Er5C2Br9 (P21/c): calculated and measured properties

### Volume
| source | value | notes |
|---|---|---|
| r2SCAN+rVV10 | 27.23 Å³/atom | calculated |
| lab | 27.84 Å³/atom | diffraction |